Simulation summary

In the lab, TaNi3 (Pmmn) shows a volume of 12.22 Å³/atom (diffraction).
Task: estimate the vdW-DF-cx result for monoclinic TaNi3.
Answer: mean atomic volume 11.9 Å³/atom

In the lab, Nb3Pb (Pm-3n) shows a volume of 18.30 Å³/atom (diffraction).
Task: estimate the HSEsol result for A15 Nb3Pb.
Answer: mean atomic volume 18.5 Å³/atom

Task: estimate the r²SCAN-L result for ytterbium hexaboride (Pm-3m).
Answer: mean atomic volume 9.9 Å³/atom

In experiments on CaTe2O5 (P21/c), the volume is 16.87 Å³/atom (293 K, diffraction).
Task: estimate the GGA-PBEsol result for CaTe2O5 (P21/c).
Answer: mean atomic volume 16.7 Å³/atom

Experiment gives AgBr (Fm-3m) a volume of 24.07 Å³/atom (diffraction).
Task: estimate the B3LYP result for rock salt silver monobromide.
Answer: mean atomic volume 26.5 Å³/atom

Experiment gives AlO(OH) (Pnma) a volume of 7.38 Å³/atom (diffraction).
Task: estimate the HSE06+D3 result for alpha-aluminium oxide hydroxide.
Answer: mean atomic volume 7.2 Å³/atom

When GaNb4S8 (F-43m) is measured, the volume is 19.15 Å³/atom (50 K, diffraction).
Q: What does GGA-PBEsol give for lacunar spinel GaNb4S8?
A: The mean atomic volume is 18.8 Å³/atom.

As measured, LiAlO2 (P41212) has a volume of 10.43 Å³/atom (345 K, diffraction).
Q: What does rVV10 give for tetragonal gamma-lithium aluminium oxide?
A: The mean atomic volume is 10.7 Å³/atom.